Calculated properties

Compound  Symmetry  Case  Method  Remark  Heat of formation [eV atom⁻¹]  experiment
Al7P2As2Sb3  R3m  -  LAK  doubtful: it includes the strain energy of another functional's geometry  -0.40  -
NaLiCu2Hf4Se10  Amm2  -  revPBE  doubtful: it includes the strain energy of another functional's geometry  -1.11  -
LaMg2In9  P-3m1  -  PET-OMAD-S (machine-learned potential)  -  -0.18  -
W3Se4S2  -  free-standing 2D crystal  SevenNet-0 (machine-learned potential)  -  -0.72  -
Be5Cd  R32  -  PBEsol  -  0.29  -
In2Ga4PSb5  Pm  -  PBE  -  -0.15  -
AgCl  P63mc  -  PBEsol  -  -0.40  AgCl (Fm-3m): formation enthalpy -127.07 kJ/mol (298.15 K)
GaAl4P5  Imm2  -  PBEsol+D3(BJ)  doubtful: it includes the strain energy of another functional's geometry  -0.48  -
PdTaNbS6  Cm  -  SevenNet-l3i5 (machine-learned potential)  doubtful: it includes the strain energy of another functional's geometry  -0.81  -
MoSSe  P-3m1  -  r²SCAN+rVV10  doubtful: it includes the strain energy of another functional's geometry  -0.89  -
TaMo2N3  R32  -  r2SCAN  -  -0.75  -
In2AlBP4  Cm  -  LDA  doubtful: it includes the strain energy of another functional's geometry  -0.12  -
TaNbAs2O10  Pmc21  -  PBE  -  -2.00  -
germanium disulphide (GeS2)  P42/nmc  free-standing 2D crystal, 1L  PBE+D3(BJ)  -  -0.33  -
ScGaTa2O8  Cm  -  PBE  -  -2.68  -
InVO3  R32  -  PBE  -  -1.81  -
WTaSi4  Cmmm  -  PBEsol  doubtful: it includes the strain energy of another functional's geometry  -0.47  -
Cd4ZnS2Se3  Imm2  -  optB88-vdW  doubtful: it includes the strain energy of another functional's geometry  -0.68  -
Ge7C  P-43m  -  PBE  -  0.30  -
gold sesquioxide (Au2O3)  Fdd2  -  MACE-MPA-0+D3(BJ) (machine-learned potential)  -  -0.16  formation enthalpy -13 kJ/mol (by differential scanning calorimetry)
LuInGaAlO6  Cm  -  PBE  -  -2.42  -
In6Ga2Se5S3  Pm  -  revPBE+D3(BJ)  doubtful: it includes the strain energy of another functional's geometry  -0.54  -
NKN (KNaNb2O6)  R3  -  SevenNet-0+D3(BJ) (machine-learned potential)  -  -2.47  -
titanium monosilicide (TiSi)  Cmmm  -  r2SCAN  -  -0.54  TiSi (Pnma): formation enthalpy -145 kJ/mol, or -0.752 eV/atom (direct reaction calorimetry)
V2CAs  P63/mmc  -  PBEsol  -  -0.63  -
HfTaC2  P4/mmm  -  PBE  doubtful: it includes the strain energy of another functional's geometry  -0.83  -
SiGeS2Se2  P1  -  LDA  -  -0.43  -
LiKF2  I-42d  -  r2SCAN  doubtful: it includes the strain energy of another functional's geometry  -3.01  -
W6MoN7  P-6m2  -  PET-MAD-S 1.6 (machine-learned potential)  -  -0.23  -
HfCl4  P2/c  -  PBE+D3(BJ)  -  -1.95  formation enthalpy -991 kJ/mol
Cs2Ga2Br3Cl3  Fmm2  -  LDA  doubtful: it includes the strain energy of another functional's geometry  -1.68  -
Ba2SrSi6  C2/m  -  MACE-MPA-0 (machine-learned potential)  -  -0.35  -